DFT results

Compound & Space group & System & Functional & Remark & Result & lab value \\
\hline
NbS & P3̄m1 & - & WC & - & density of states within about 0.4 eV of the Fermi energy 0.632 states/eV per atom & - \\
Sc₂Al & - & (10-10) film, slab thickness of about 13 Å & GGA-PBE & - & density of states within about 0.2 eV of the Fermi energy 1.003 states/eV per atom & - \\
GaSb-I & - & - & DFT-LDA & - & E_f -0.12 eV/atom & formation enthalpy -41.9 kJ/mol \\
zinc-blende GaAs & F4̄3m & (110) slab, 6.0 Å thick film & GGA-PBEsol & doubtful & theoretical Eg 0.17 eV & bulk GaAs (F-43m): band gap 1.43 eV (bulk) \\
ordered Si₀.₅Ge₀.₃Sn₀.₂ & R3m & As substituting for Ge (As_Ge) (next to 1 Si and 3 Sn), dopant: As, 11.1% & GGA-PBE & - & cell length a 4.094 angstrom; cell length c 50.20 angstrom; avg. dopant–NN distance (4 neighbors) 2.594 angstrom; volume change per atom 0.219 % & - \\
Al₅GaTe₂Se₄ & - & sheet & GGA-PBEsol & - & average electron effective mass 0.46 m₀ & - \\
WSSe & P-6m2 & - & DFT-LDA & - & theoretical max. energy gap near EF 0.820 eV; theoretical highest occupied to lowest unoccupied eigenvalue gap 0.820 eV & WSSe (P3m1): optical gap 1.9 eV (film, 1 layer, 0 K, photoluminescence) \\
hcp Ni & P63/mmc & - & GGA-PBE & - & V/N 10.8 Å3/atom & Ni (Fm-3m): volume 10.94 Å³/atom (diffraction) \\
AlInO₃ & R3c & - & HSE06@PBE & - & theoretical minimum direct energy gap 3.806 eV & - \\
ordered Ga₀.₂₅Al₀.₇₅P₀.₂₅Sb₀.₂₅As₀.₅ & Amm2 & - & PET-MAD-S 1.6 (machine-learned potential) & - & V/N 23.8 Å3/atom & - \\
TiSi & Cmmm & (010) slab, 4.2 Å thick film & GGA-PBEsol & - & density of states within about 0.2 eV of the Fermi energy 0.540 states/eV per atom & - \\
ordered PtGe₀.₅Si₀.₅ & P2₁/m & - & GGA-PBE & - & V/N 16.2 Å3/atom & - \\
ordered CdSe₀.₂₅S₀.₇₅ & P4̄3m & - & GGA-PBE & - & bulk modulus K 52 GPa & - \\
TaW₂MoN₄ & P3m1 & neutral Mo on the W site (Mo_W) (site 1 of 2), 32-atom supercell & revPBE & - & density of states within about 0.4 eV of the Fermi energy 0.359 states/eV per atom & - \\
SnMgO₂ & P4/nmm & (100) slab, 6.2 Å thick film & PBE+D3 & - & electron affinity χ 3.72 eV & - \\
Mg₂Zn₅O₇ & R3m & neutral Zn on the Mg site (Zn_Mg) (site 1 of 2), 42-atom supercell & r2SCAN meta-GGA & - & average outward breathing displacement of the defect's nearest neighbours 0.013 angstrom; maximum host-atom displacement Δr_max 0.028 angstrom & - \\
PtNiTe₂ & R3m & (112̄0) slab, 3.9 Å thick film & GGA-PBE & - & electron affinity χ 4.76 eV & - \\
ordered Al₁.₅Ga₀.₅O₃ & Cm & - & PBE0@PBE & - & theoretical Eg 6.19 eV & Al1.5Ga0.5O3 (alloy, R-3c): band gap 7.88 eV (film, XPS energy-loss onset) \\
NaCl-type BaO & - & - & HSE06 hybrid DFT & - & theoretical Eg 3.37 eV & band gap 3.98 eV (NaCl structure, 2 K, direct, at X) \\
PbSiCSn & Pmm2 & sheet, 1 ML & vdW-DF-cx & - & density of states within about 0.2 eV of the Fermi energy 0.243 states/eV per atom & - \\
rutile TiO₂ & P4₂/mnm & (110) slab, 13.1 Å thick film & TPSS & - & electron affinity χ 5.25 eV & TiO2 (rutile, P42/mnm): electron affinity 4 eV \\
purple plague (AuAl2) & Fm-3m & Zn substituting for Au, 1 in 16 & GGA-PBEsol & doubtful & ΔE_sub 1.29 eV & - \\
ordered PtS₀.₂₅SeTe₀.₇₅ & P3m1 & neutral vacancy on the Se sublattice (V_Se) (site 3 of 4), 36-atom supercell & PBE+D3(BJ) & - & average outward breathing displacement of the defect's nearest neighbours -0.012 angstrom; maximum host-atom displacement Δr_max 0.146 angstrom & - \\
MgZn3O4 & Amm2 & - & SevenNet-l3i5 (machine-learned potential) & - & V/N 12.4 Å3/atom & - \\
TiTa₃Nb₂C₃ & Cm & neutral vacancy on the C sublattice (V_C) (next to 1 Nb and 5 Ta), 27-atom supercell & r2SCAN meta-GGA & - & density of states within about 0.4 eV of the Fermi energy 0.469 states/eV per atom & - \\
ordered GaP₀.₆As₀.₄ & R3m & (112̄0) slab, 5.9 Å thick film & GGA-PBE & - & electron affinity χ 4.80 eV & - \\
delafossite AgInO₂ & R3̄m & (112̄0) slab, 6.6 Å thick film & PET-OMat-S (machine-learned potential) & - & surface energy per unit area 0.78 J m⁻² & - \\
cuprite (Cu₂O) & - & (111) slab, 4.9 Å thick film & GGA-PBEsol & - & valence band maximum below the vacuum level 5.24 eV & ionisation energy 5.62 eV (cuprite, simple cubic, (111) face, 300 K, photoemission with 6 eV laser light) \\
Na₂ZnGeO₄ & C2/m & (010) slab, 4.5 Å thick film & GGA-PBE & - & electron affinity χ 3.22 eV & - \\
tetragonal ZrO₂ & - & (100) slab, 3.6 Å thick film & r2SCAN meta-GGA & - & theoretical minimum direct energy gap 4.160 eV & ZrO2 (tetragonal, P42/nmc): smallest direct gap 5.87 eV (film, nanostructure, 5 nm layers in Al2O3 nanolaminate, Al2O3 absorption subtracted, optical transmission and reflection) \\
TaNb2C3 & P-3m1 & (10-10) surface, 10.9 Å film & GGA-PBE & - & density of states within about 0.2 eV of the Fermi energy 0.377 states/eV per atom & - \\
α-quartz SiO₂ & P3₂21 & (0001) slab, 9.1 Å thick film & GGA-PBEsol & - & electron affinity χ 4.69 eV & SiO2 (amorphous): electron affinity 0.9 eV (300 K, approximate) \\